Calculated properties

LiSbO2 (P4mm), sheet, 1 layer
functional: r²SCAN+rVV10
remark: doubtful
EA: 2.7 eV

Cd1 Mg1 O3 Zn1 (No. 8), Ag substitutional on Cd (AgCd) (site 1 of 2), 25% Ag
functional: r2SCAN
lattice parameter along the a axis: 12.29 Å
unit cell dimension b: 3.311 Å
c lattice constant: 8.049 Å
doped-site bond distance d_avg, averaged over the 4 nearest neighbours: 2.192 Å
lattice volume change on a per-atom basis: -1.097 %

B1 YAs
functional: r2SCAN
density of electronic states g(E) within roughly 0.4 eV on either side of the Fermi level: 0.075 states/eV per atom

InGaSe2 (R3m)
functional: PBE+D3(BJ)
polycrystalline shear modulus in the Voigt-Reuss-Hill approximation: 17.73 GPa
VRH Young's modulus: 44.30 GPa
elastic tensor component C11: 76.81 GPa
elastic tensor component C12: 22.40 GPa
elastic tensor component C13: 12.61 GPa

As1 Ga1 In1 Sb1(112̄0) surface (No. 160), 8.6 Å film
functional: PBE
remark: doubtful: it includes the strain energy of another functional's geometry
surface energy γ: 0.3 J/m^2

Al1 Li2 O4 V1 (No. 59)
functional: HSE06+D3(BJ)
maximum spin magnetic moment on a single atom: 1.464 Bohr magnetons

zincblende AlN
functional: PET-OMat-S (machine-learned potential)
V/N: 11 Å³/atom
measured: AlN (P63mc): volume 10.43 Å³/atom (diffraction)

Mg8 S6 Se1 Te1 (No. 6)
functional: PBEsol
transverse elastic wave velocity in the polycrystal: 2.511 km/s
Debye temperature derived from elastic moduli: 291.4 K

ScAlO3 (R3c), (11-20) surface, 5.1 Å film
functional: PBE
E_vac − E_VBM: 6.5 eV

WC-type NbN (P-6m2), neutral N vacancy, 36-atom cell
functional: PBE
density of electronic states g(E) within roughly 0.4 eV on either side of the Fermi level: 0.233 states/eV per atom

fluorite-type PtAl₂(111) surface, 6.8 Å film
functional: PW91
remark: doubtful
density of electronic states g(E) within roughly 0.2 eV on either side of the Fermi level: 0.412 states/eV per atom

Nb3SeS5 (Cm)
functional: PBE+D3(BJ)
avg. distance from Se to its 3 NNs: 2.601 Å
avg. distance from S to its 3 NNs: 2.464 Å

3C-SiC, neutral C vacancy (VC), 54-atom cell
functional: PBE+D2
remark: doubtful
total magnetization of the cell: 0.004 Bohr magnetons

Fe1 Ni1 Pt2(110) surface (No. 47), 8.6 Å film
functional: PBE
remark: doubtful: it includes the strain energy of another functional's geometry
surface energy γ: 1.6 J/m^2

Al3 Ga1 O6 (No. 148), neutral O vacancy (VO), 40-atom cell, from the pure elements
functional: MACE-MPA-0 (machine-learned potential)
energy of formation: 6.4 eV

Al1 C2 In1 Ti4 (No. 187), S substitutional on C (SC), 1 in 8
functional: PBE
density of electronic states g(E) within roughly 0.4 eV on either side of the Fermi level: 0.422 states/eV per atom